DFT results

TlWOCl4 in No. 12 / r2SCAN+U+rVV10 / volume 23.3 Å3/atom
Li2Sr4Cd3P6 in No. 63 / r²SCAN / volume 22.7 Å3/atom
Tl9YSe6 in No. 87 / r2SCAN+rVV10 / volume 28.6 Å3/atom
C4H10Al3FNO13P3 in No. 2 / r2SCAN+rVV10 / volume 10.7 Å3/atom [expt.: volume 10.92 Å³/atom (293 K, diffraction)]
Nb2CuSb3 in P-4m2 / r²SCAN / volume 19.8 Å3/atom
CsAuCmTe3 in No. 63 / r2SCAN+rVV10 / volume 35.3 Å3/atom
Pu2Rh3P in No. 166 / r²SCAN / volume 16.9 Å3/atom
LaInTeO6 in No. 149 / r²SCAN / volume 14.4 Å3/atom